DFT results

Formula & Space group & Case & Functional & Remark & Result & experimental value \\
\hline
ordered Sn0.5Si0.5O2 & P2, #3 & - & r2SCAN meta-GGA & - & calculated band-gap energy 2.81 eV & - \\
silver (Ag) & - & - & DFT-LDA & - & C44 61.64 GPa; ν_VRH 0.372; polycrystalline longitudinal elastic wave velocity v_l 4.053 km s⁻¹; polycrystalline transverse sound velocity 1.831 km s⁻¹; Θ_D (elastic) 242.9 K & C44 46.1 GPa (single crystal), Poisson's ratio 0.37 (polycrystal, 295 K), longitudinal speed of sound 3650 m/s (298 K), transverse speed of sound 1.59 km/s (polycrystal, 293 K), Debye temperature 226.6 K (calorimetric, heat capacity at 3-5 K) \\
FeSr2Sb2O8 & C2/m, #12 & - & PBE+U & - & formation enthalpy -2.19 eV atom⁻¹ & - \\
Cd2Sb2O7 & Fd-3m & - & DFT (PBE) & doubtful & hole effective mass (harmonic mean over directions) 2.974 m₀ & - \\
ZrAl2PbO6 & P4/mmm, #123 & at p = 4 GPa & r2SCAN meta-GGA & - & calculated band-gap energy 2.22 eV & - \\
WCrCN & P3m1, #156 & - & SevenNet-l3i5 (machine-learned potential) & - & isotropic shear modulus μ (Hill approximation) 124.5 GPa; Hill-averaged Young's modulus 337.1 GPa; C11 738.1 GPa; C12 423.6 GPa; C13 126.8 GPa; C33 690.7 GPa & - \\
strontium chromate (SrCrO4) & I41/amd, #141 & - & DFT (PBEsol) & - & C33 177.8 GPa; C44 24.42 GPa; ν_VRH 0.356; polycrystalline longitudinal elastic wave velocity v_l 5.061 km s⁻¹; polycrystalline transverse sound velocity 2.396 km s⁻¹; Θ_D (elastic) 323.3 K & - \\
PbSnS2 & P4/mmm & on the lattice of PbSnSe2 & DFT (PBE) & doubtful: the gap is so narrow that the bands may be crossed or inverted & calculated band-gap energy 0.04 eV & unstrained PbSnS2 (Pnma): optical gap 1.05 eV \\
Al8C4S3O & R3m, #160 & +0.5% isotropic strain within the (0001) plane & PET-OMat-S (machine-learned potential) & - & cell volume per atom 15.2 Å³/atom & - \\
WTi & Cmmm, #65 & -3% axial strain in the [010] direction & DFT (PBEsol) & - & N(E) within ~0.2 eV of E_F 1.387 states/eV per atom; mean Fermi velocity ⟨v_F⟩ 4.068 10⁵ m/s; E_strained − E_unstrained 10.88 meV per atom; uniaxial tensile stress (negative in compression) -7.363 GPa & - \\
AlBiLuScO6 & R3, #146 & - & r2SCAN0 & - & calculated minimum direct energy gap 4.712 eV & - \\
TaVWN3 & Amm2 & -2.4% uniaxial strain along [001] & TPSS & - & N(E) within ~0.2 eV of E_F 0.407 states/eV per atom & - \\
GeSi2N4 & Imma, #74 & +0.8% isotropic strain within the (001) plane & GFN1-xTB (tight binding) & without LO-TO splitting & highest phonon wavenumber at q = 0 (without LO–TO splitting) 730 1/cm & - \\
SnGeSi2O8 & P2/m, #10 & +0.75% isotropic strain within the (001) plane & SevenNet-l3i5 (machine-learned potential) & - & E_strained − E_unstrained 1.275 meV per atom; ⟨σ_∥⟩ (tension positive) 2.885 GPa & - \\
Ti3TaSi4 & Pmmm, #47 & at p = 3 GPa & RPBE & - & N(E) within ~0.2 eV of E_F 0.580 states/eV per atom & - \\
SiPdGe & P4/nmm & - & PW91 & - & N(E) within ~0.2 eV of E_F 0.444 states/eV per atom & - \\
rhombohedral boron carbide & - & - & r2SCAN+SOC & - & calculated minimum direct energy gap 1.829 eV & band gap 2.09 eV (boron carbide, exact stoichiometry not stated; later revised value) \\
Te2GeO6 & P21/c & +3% uniaxial strain along [001], other dimensions held & DFT (PBE) & - & calculated minimum direct energy gap 3.756 eV & - \\
CoRh & R-3m, #166 & - & DFT (PBE) & - & cell volume per atom 12.9 Å³/atom & - \\
Pd2CoFe & Fm-3m, #225 & - & DFT (PBEsol) & - & formation enthalpy 0.15 eV atom⁻¹ & - \\
Ce2Cl3Br3 & Pm & -3.6% uniaxial strain along [010], other dimensions held & DFT (PBE) & - & calculated band-gap energy 0.00 eV & - \\
ordered Mo0.5W0.5Se2 & P-6m2, #187 & - & PBE+D3(BJ) & - & density ρ 8.352 g cm⁻³; ⟨d_NN⟩ 2.530 Å; unit cell dimension a 3.276 Å; c lattice constant 12.74 Å; mean Mo-site bond distance (CN = 6) 2.526 Å & - \\
TaBaO3 & Pm-3m, #221 & +2% isotropic strain within the (111) plane & r2SCAN meta-GGA & - & cell volume per atom 14.0 Å³/atom & - \\
D03 triiron aluminide & - & at p = 10 GPa & r2SCAN meta-GGA & doubtful & lowest ω_opt(Γ) (< 0 if imaginary) 206.1 1/cm & - \\
platinum (Pt) & - & - & DFT (PBEsol) & - & C44 80.51 GPa; ν_VRH 0.391; polycrystalline longitudinal elastic wave velocity v_l 4.200 km s⁻¹; polycrystalline transverse sound velocity 1.774 km s⁻¹; Θ_D (elastic) 242.1 K & C44 76.5 GPa (single crystal, 300 K), Poisson's ratio 0.39, longitudinal speed of sound 4.08 km/s (ultrasonic), transverse speed of sound 1690 m/s (fcc), Debye temperature 240 K (compiled low-temperature limit) \\
Sn2Ge3SiN8 & C2/m, #12 & -0.8% axial strain in the [100] direction & DFT (PBEsol) & - & E_strained − E_unstrained 0.870 meV per atom; uniaxial tensile stress (negative in compression) -3.078 GPa & - \\
KLaNBr & R3m & -0.8% biaxial strain in the (11-20) plane & DFT (PBEsol) & - & strain perpendicular to the (11-20) plane 0.630 % & - \\
PbSnCO & P3m1 & - & rSCAN & doubtful: it includes the strain energy of another functional's geometry & formation enthalpy 0.02 eV atom⁻¹ & - \\
SnZrHfO6 & P3m1, #156 & - & DFT-LDA & - & hole effective mass (harmonic mean over directions) 0.971 m₀ & - \\
InTe & Fm-3m & at 4 GPa & PBE+D3(BJ) & - & N(E) within ~0.2 eV of E_F 0.418 states/eV per atom & - \\
LiGdSiO4 & Pnma & - & PBE+U & - & unit cell dimension a 10.96 Å; lattice constant b 6.489 Å; c lattice constant 4.980 Å & - \\
rutile tin dioxide & P42/mnm, #136 & -0.75% isotropic strain within the (110) plane & HSE06 hybrid DFT & - & calculated minimum direct energy gap 2.591 eV & SnO2 (P42/mnm): band gap 3.6 eV (n-type) \\